With rSCAN, we obtain for Hf₂CrN₃ in P3̄m1, No. 164 an average DOS within approximately ±0.2 eV of the Fermi level of 0.286 states/eV per atom, a spin polarization near the Fermi level of -12.64 % and a maximum atom-resolved spin moment of 2.281 Bohr magnetons. With RPBE, we obtain for a two-dimensional (2D) nanosheet of Re₂SeS₃ a formation enthalpy of -0.26 eV per atom. With SevenNet-l3i5 (machine-learned potential), we obtain for NbSiC₂ in P6₃mc, No. 186 a formation enthalpy of 0.05 eV per atom. Calculations on SrGeMoO₆ in P312, No. 149 (biaxially strained by -2.25% in the (112̄0) plane, cell otherwise fixed) with HSE06@PBE yield a calculated smallest valence-to-conduction band gap at the same k-point of 3.825 eV. With PBEsol, we obtain for W2MoO9 in Cmmm (-4.5% biaxial strain in the (010) plane) (remark: doubtful: the gap is so narrow that the bands may be inverted) a conduction-band effective mass of 0.21 m₀. Calculations on TiHfCN in R3m, No. 160 (uniaxial strain ∥ [112̄0]: +1%) with PBE yield an average DOS within approximately ±0.2 eV of the Fermi level of 0.312 states/eV per atom, an avg. Fermi velocity vF of 6.382 10⁵ m/s, a total energy per atom referenced to zero strain of 1.454 meV per atom and a uniaxial tensile stress (negative in compression) of 4.290 GPa. With vdW-DF-cx, we obtain for Ta₂MoSe₈ in Cmmm, No. 65 a volume of 29.4 Å^3/atom. With r²SCAN, we obtain for a two-dimensional (2D) nanosheet of PtSe a mean distance to the closest neighbouring atom of 2.440 Å, a height difference Δz between the highest and lowest atoms of 3.860 Å, an a of 3.755 Å and an average nearest-neighbor distance at the 3-coordinate Se site of 2.440 Å. With PET-MAD-S 1.6 (machine-learned potential), we obtain for epsilon-tantalum nitride in P6̄2m, No. 189 a volume of 11.5 Å^3/atom. Experimentally, it has a volume of 11.34 Å³/atom (diffraction). Calculations on diamond (carbon) with GW (G0W0@PBE) yield a calculated band gap of 5.53 eV. Experimentally, it has a band gap of 5.5 eV (diamond, 300 K). Calculations on Sr₂TeCl₂ in Ibam, No. 72 with PBE yield a mass per unit volume of 3.051 g/cm³, a mean distance to the closest neighbouring atom of 2.972 Å, an a of 8.031 Å, a cell length b of 10.66 Å, a unit cell dimension c of 9.505 Å and an average nearest-neighbor distance at the 4-coordinate Te site of 3.233 Å. With LDA, we obtain for InGa₂Al₃N₆ in P3m1, No. 156 (-2.4% (101̄0) biaxial strain) a calculated smallest valence-to-conduction band gap at the same k-point of 1.336 eV. Calculations on CuZnSn₄O₁₀ in Amm2, No. 38 with PBEsol yield a maximum atom-resolved spin moment of 0.601 Bohr magnetons. Calculations on NaScHf₂O₆ in I4̄2m, No. 121 (pressure: 16 GPa) with GLLB-SC yield a hole effective mass mh* harmonically averaged over directions of 1.437 m₀. With LDA, we obtain for In₂AlN₃ in Cmc2₁, No. 36 a calculated smallest valence-to-conduction band gap at the same k-point of 0.518 eV. With PBEsol, we obtain for Ir₅CoSi₂Ge in Pm, No. 6 a magnetic moment of 0.17 μB per atom. With EAM (force field), we obtain for W₇Mo in C2/m, No. 12 (+2.4% (001) biaxial strain) a volume of 16.3 Å^3/atom. With LDA, we obtain for NbWCN in Pmm2, No. 25 (-4.5% (010) biaxial strain) a calculated band gap of 0.00 eV. Calculations on TaNbO5 in Pm with GW (G0W0@PBE) yield a calculated band gap of 3.11 eV. With MACE-MPA-0 (machine-learned potential), we obtain for hexagonal magnesium diboride a volume of 9.5 Å^3/atom. Measurements on it find a volume of 9.68 Å³/atom (diffraction). With MACE-MPA-0+D3(BJ) (machine-learned potential), we obtain for beta-silicon nitride (+4.5% [112̄0] uniaxial strain, lateral dimensions fixed) a total energy per atom referenced to zero strain of 26.92 meV per atom and a uniaxial tensile stress (negative in compression) of 18.01 GPa. Calculations on FeCo₂Ni in P3m1, No. 156 with MACE-MPA-0 (machine-learned potential) yield a formation enthalpy of 0.03 eV per atom. With vdW-DF-cx, we obtain for KLuIrO₄ in I4mm, No. 107 a formation enthalpy of -1.94 eV per atom. With PET-MAD-S 1.6 (machine-learned potential), we obtain for cubic LAO (biaxially strained by +4.5% in the (111) plane, cell otherwise fixed) (remark: without LO-TO splitting) a top zone-centre optical mode of 560 1/cm. With PBE, we obtain for aluminum nitride in P6₃/mmc, No. 194 (NiAs-type before relaxation) an energy relative to wurtzite of 330.8 meV per atom. Calculations on CdI2-type palladium ditelluride with r2SCAN+rVV10 yield an average DOS within approximately ±0.2 eV of the Fermi level of 0.450 states/eV per atom and an avg. Fermi velocity vF of 7.050 10⁵ m/s. Calculations on cubic perovskite lead metastannate (pressure: 5 GPa) with r²SCAN yield an a of 4.039 Å, a mass per unit volume of 9.426 g/cm³, a mean distance to the closest neighbouring atom of 2.187 Å, a d_min(Sn–first shell) of 2.019 Å, a maximum distance from Sn to its first-shell neighbors of 2.019 Å and a volume change of -2.705 %. When PbSnO3 (phase not stated) at ambient pressure is measured, the density is 8.1 g/cm³. With PBEsol0, we obtain for Al₂NP in R3m, No. 160 (shear strain of +3.38% between the [0001] and [11̄00] directions) a calculated smallest valence-to-conduction band gap at the same k-point of 0.820 eV. Calculations on CuAl in Pm3̄m, No. 221 with RPBE (remark: doubtful: the cell is unstable against strain in DFT) yield an elastic tensor component C11 of 81.21 GPa, an elastic tensor component C12 of 114.4 GPa and an elastic tensor component C44 of 43.75 GPa. Calculations on Cu3Ti-type Cu₃Sn (pressure: 3 GPa) with PBE yield an a of 4.304 Å, a cell length b of 5.474 Å, a unit cell dimension c of 4.843 Å, a mass per unit volume of 9.004 g/cm³, a mean distance to the closest neighbouring atom of 2.624 Å and a minimum distance from Sn to any other atom of 2.718 Å. Measurements on Cu3Sn (Pmmn) find a = 4.32, b = 5.49, c = 4.74 Å (diffraction, on the paper's own axes). Measurements on Cu3Sn (orthorhombic Cu3Ti type, Pmmn) at ambient pressure find a density of 8.9 g/cm³. Calculations on Ba₂Pd₄PSb₃ in P4mm, No. 99 with PW91 (remark: doubtful: it includes the strain energy of another functional's geometry) yield a formation enthalpy of -0.71 eV per atom. With PET-MAD-S 1.6 (machine-learned potential), we obtain for D019 Mg₃Cd a formation enthalpy of -0.07 eV per atom. Measurements on Mg3Cd (P63/mmc) find a formation enthalpy of -22.6 kJ/mol for Mg3Cd (298 K).